First-principles data

r²SCAN predicts that monoclinic CoHf2SrP4 (P21/m) has a mean atomic volume of 20 Å3/atom.
r²SCAN gives orthorhombic Mo3O5 (Pnnm) (spin-unpolarized) a formation energy from the elements of -1.9 eV per atom.
r²SCAN predicts that CaVO2 (Fd-3m) has a magnetic moment of 0.0 μB per atom.
r²SCAN gives monoclinic CsMgCl3·6H2O (C2/c) a magnetic moment of 0.0 μB per atom.
r²SCAN gives CoSc2VN4 (P1) a highest magnetic moment on any atom of 2.30 Bohr magnetons, a J_s of 0.03 T, a magnitude of the spin polarization at the Fermi level of 23 % and an energy change from FM to the most stable non-FM ordering of -15 meV per magnetic atom.
r²SCAN predicts that triclinic GaSrS3 (P-1) has a magnetic moment of 0.0 μB per atom.
r2SCAN+rVV10 predicts that trigonal AlY3Sb4 (P3m1) (spin-unpolarized) has a density ρ of 5.47 g/cm^3, a cohesive energy per atom of 4.53 eV per atom and an electronic DOS g(E_F) of 0.146 per eV per atom.
r2SCAN+DMFT at 600 K with a fixed double counting predicts that trigonal Bi2Ti3Li2Te2 (P-3m1) (double counting: fixed, bands: r2scan, kelvin: 600) has a magnetic-ion share of the DMFT DOS at the gap edge where that share is smaller (0 if gapless or if a wide band sets the gap) of 0.00 %.
r²SCAN predicts that monoclinic Fe5MnB3 (C2/m) has a density ρ of 7.13 g/cm^3, a decomposition energy (negative if stable) of 64 meV per atom, a cohesive energy per atom of 5.22 eV per atom and an electronic DOS g(E_F) of 0.46 per eV per atom.
r2SCAN+rVV10 predicts that NiTi2Te5 (P-3m1) has a magnetic moment of 0.0 μB per atom.
r2SCAN+rVV10 predicts that monoclinic WIrAu2Se6 (P21/m) has a formation energy from the elements of -0.2 eV per atom.
r²SCAN predicts that triclinic SnV (P-1) has a highest magnetic moment on any atom of 1.07 Bohr magnetons, a J_s of 0.00 T and a magnitude of the spin polarization at the Fermi level of 0.00 %.
r2SCAN+rVV10 gives hexagonal GaTe (P63/mmc) a mean atomic volume of 30 Å3/atom. Experiment gives GaTe (C2/m) a volume of 29.94 Å³/atom (diffraction).
r2SCANh predicts that Be4Ga2Ge3SiN10 (C2) has a calculated direct gap E_g^dir of 4.52 eV, a density ρ of 4.97 g/cm^3 and a decomposition energy (negative if stable) of 30 meV per atom.
r2SCAN+rVV10 gives rhombohedral BiLiS2 (R-3m) a mean atomic volume of 21 Å3/atom.
a test of r2SCAN+rVV10's magnetic order (no splitting calculated) gives monoclinic FeMnXeF8 (P2/m) a mean AM spin splitting at the HSE06 level of 0.000 eV.
r²SCAN predicts that orthorhombic PdCoCrSrP3 (Pnma) has a formation energy from the elements of -0.6 eV per atom.
r²SCAN gives the (103) face of orthorhombic Li4AsN3 (Ibca) (remark: may be polar) a specific surface energy of 1.2 J/m².
r²SCAN predicts that monoclinic HfSc2N (C2/m) (remark: the magnetic order is undecided) has a highest magnetic moment on any atom of 0.16 Bohr magnetons, a J_s of 0.00 T, a magnitude of the spin polarization at the Fermi level of 0.00 % and an energy change from FM to the most stable non-FM ordering of 0.0 meV per magnetic atom.
r2SCAN+rVV10 predicts that orthorhombic Ga2LaP3 (Imm2) has a magnetic moment of 0.0 μB per atom.
r²SCAN predicts that trigonal Al3Pt2V (P-3m1) has a density ρ of 9.36 g/cm^3, a decomposition energy (negative if stable) of 23 meV per atom, a cohesive energy per atom of 5.38 eV per atom and an electronic DOS g(E_F) of 0.32 per eV per atom.
HSE06 predicts that trigonal AlGaInMnO6 (P3m1) has a mean atomic volume of 11 Å3/atom.
r2SCAN+rVV10 predicts that orthorhombic NiBBi (Pnma) has a mean atomic volume of 16 Å3/atom.
r2SCAN+rVV10 gives trigonal RuAg3Cl6 (P-31c) a formation energy from the elements of -0.7 eV per atom.